First-principles data

[r2SCAN] Zr3Ni5 in Cmcm: volume = 14.8 Å³ per atom
[r2SCAN] Hf in Cmcm, No. 63: volume = 22.2 Å³ per atom; vs observed: Hf (P63/mmc): volume 22.38 Å³/atom (diffraction)
[r2SCAN] sodium magnesium fluoride Na6MgF8 in Fm-3m, No. 225: volume = 12.8 Å³ per atom
[r2SCAN] Mg8Pt2Ag intermetallic in C2/m, No. 12: volume = 20.3 Å³ per atom
[r2SCAN] Gd1 Ge1 H1 Sc1 in I4/mmm, No. 139: volume = 17.9 Å³ per atom
[r2SCAN] Ta3VIr4 in P2/m: volume = 15.4 Å³ per atom
[r2SCAN+rVV10] AlSb2S4Cl in C2/m: volume = 22.7 Å³ per atom
[r2SCAN] Ta3MoGa2C2 in P3m1: volume = 13.9 Å³ per atom
[r2SCAN] O1 P3 S3 Sc8 in R-3m, No. 166: volume = 18.3 Å³ per atom
[r2SCAN] Al1 Pt2 Rh1 Sn2 Y3 in Amm2, No. 38: volume = 20.8 Å³ per atom
[r2SCAN+rVV10] C11H12Cl2 in P-1, No. 2: volume = 10.1 Å³ per atom
[r2SCAN+rVV10] SrSe2 in I4/mcm: volume = 27.3 Å³ per atom
[r2SCAN+rVV10] Y5Rh2Te2 in Cmce: volume = 25.8 Å³ per atom
[r2SCAN] HfTiZn2In in Amm2: volume = 17.5 Å³ per atom
[r2SCAN+U] strontium tantalum vanadium oxide Sr2TaVO6 in P21/c, No. 14: volume = 12.5 Å³ per atom
[r2SCAN+rVV10] calcium rhenium bromide CaReBr6 in R-3, No. 148: volume = 29.0 Å³ per atom